AlNbScLi in F-43m, no. 216
functional: r²SCAN
bulk elastic modulus: 88 GPa

Nb3Ta5C4 in Pm, no. 6, point defect V_{C}^{0}
functional: r²SCAN
vacancy-induced change in total magnetic moment: 0.00 μB

PbTa2B2 in Pmmn, no. 59
functional: r²SCAN
density: 12.65 g/cm^3
energy of cohesion: 6.71 eV/atom
DOS(EF): 0.334 per eV per atom

BiAl4Ti6 in P4/nmm, no. 129
functional: r²SCAN
largest site-resolved magnetic moment: 0.94 μB
saturation magnetization: 0.00 T
modulus of the electron spin polarization P(EF): 0.00 %
energy gain of the FM state over the most stable alternative spin configuration: -49 meV per magnetic atom

Ba2CuO5P in Pbcm, no. 57
functional: r²SCAN
E_f: -2.60 eV/atom

(0001)-oriented Sb7Te surface in P3m1, no. 156
functional: r²SCAN+rVV10
surface energy per unit area: 0.21 J/m2

GaBe2HgCuTe5 in C2221, no. 20
functional: HSE
calculated smallest valence-to-conduction band separation at the same k-point: 1.51 eV
calculated energy gap including spin-orbit interaction: 1.19 eV

(0 0 1)-oriented Zn7CdP16 surface in C2, no. 5
functional: band alignment in G0W0 (on r²SCAN's bands)
ionization energy (G0W0): 5.25 eV
depth of the G0W0 conduction band minimum below the vacuum level at the most stable surface: 3.10 eV

Y4GaO10As in Cc, no. 9
functional: r²SCAN
shear modulus: 48 GPa
modulus of elasticity in tension: 120 GPa

Ni3Co5Fe2Na2P6 in P-4m2, no. 115
functional: r²SCAN
shear modulus: 67 GPa
modulus of elasticity in tension: 163 GPa

Fe2As in R-3m
functional: r²SCAN
calculated E_gap: 0.00 eV
measured: Fe2As (P4/nmm): band gap 0 eV (metallic, no gap)

In4TiSe4S4 in R3m
functional: HSE
calculated E_gap: 1.27 eV

AgPbZn2(AsO4)3 in C2/c, (110) surface
functional: r²SCAN
surface energy per unit area: 0.55 J/m2

Hf4TaIr2Cu3Al2Sn3 in C2
functional: r²SCAN
net magnetic moment μ: 0.00 μ_B/atom

HgSrS2 in Pnma, no. 62
functional: HSE
calculated smallest valence-to-conduction band separation at the same k-point: 3.13 eV
calculated energy gap including spin-orbit interaction: 3.12 eV

C54 titanium digermanide, compare: mixture
functional: GGA-PBEsol
PBEsol band gap: 0.00 eV
measured: band gap 0 eV (metallic, no gap)

Lu15Co16Ni17 in F-43m
functional: r²SCAN
net magnetic moment μ: 0.47 μ_B/atom

V3CaSb4 in Fmmm, no. 69
functional: GGA-PBEsol
density: 7.11 g/cm^3
signed distance to the hull of all other phases (positive above): 17 meV/atom
DOS(EF): 0.78 per eV per atom

AuW2N3 in P-6m2
functional: r²SCAN
net magnetic moment μ: 0.00 μ_B/atom

ScTlS2 in R-3m, no. 166, elements: metals
functional: r²SCAN+rVV10
lowest energy change on exchanging the positions of two dissimilar atoms: 3.83 eV

(1 0 1)-oriented Co2YP2 surface in I4/mmm, no. 139
functional: r²SCAN
surface energy per unit area: 1.64 J/m2

Rb3NbTeS3 in P1
functional: DD-RSH-CAM with spin-orbit coupling
calculated Eg^dir − Eg (DD-RSH-CAM): 0.00 eV

AuAl in P21/c, (10-2) surface
functional: r²SCAN
surface energy per unit area: 0.61 J/m2

Sr2Cu2CoO2S2 in I4/mmm
functional: r²SCAN
saturation magnetization: 0.00 T